[PET-OMat-S (machine-learned potential)] Ag2BiNbO6 (R-3): mean atomic volume = 13.4 Å³/atom
[PBE] Ba2PbTiO6 (P4/mmm): mean atomic volume = 14.8 Å³/atom
[vdW-DF-cx] HfTa2 (Fd-3m): mean atomic volume = 19.5 Å³/atom
[PET-OMat-S+D3(BJ) (machine-learned potential)] ordered GaTe0.5Se0.5 (P-6m2), external pressure of 4 GPa: mean atomic volume = 24.6 Å³/atom
[PBE+D3(BJ)] NbMoSSe3 (P3m1), uniaxial strain ε = -1% along [1-100]: mean atomic volume = 19.6 Å³/atom
[PBE+U] CaV2SiO6 (C2): mean atomic volume = 12.1 Å³/atom
[PBEsol] Ca3BiPO8 (R3m): mean atomic volume = 13.6 Å³/atom
[MEAM (force field)] Fe2CoMn (R3m): mean atomic volume = 11.7 Å³/atom
[PET-OMAD-S+D3(BJ) (machine-learned potential)] ordered Ga0.2Al0.8P (Cm): mean atomic volume = 19.9 Å³/atom
[PBEsol+D3] InGa2P3 (P63mc): mean atomic volume = 21.9 Å³/atom
[LDA] Sb (R-3m): mean atomic volume = 28.4 Å³/atom [experiment: Sb (Pm-3m): volume = 31.55 Å³/atom (diffraction)]
[PBEsol] LaY3O6 (P3m1): mean atomic volume = 13.9 Å³/atom